crystal  space group  case  method  remark  result  observed
Ga2NAs  P-4m2  -  GGA-PBEsol  -  atomic volume 16.6 Å³/atom  -
SiC  P63/mmc  at 8 GPa  r²SCAN+rVV10  without LO-TO splitting  highest phonon wavenumber at q = 0 (without LO–TO splitting) 1069 cm⁻¹  SiC (3-layer polytype, F-43m) at ambient pressure: highest zone-centre phonon 795 cm⁻¹ (Raman)
Ge5Sn3  P3m1  -3% biaxial strain in the (11-20) plane  GFN1-xTB (tight binding)  -  atomic volume 26.6 Å³/atom  -
Cd2SeTe  P3m1  +3% biaxial strain in the (0001) plane, other dimensions held  PBE+D3+SOC  doubtful: the gap is so narrow that the bands may be crossed or inverted  calculated electronic band gap 0.02 eV  -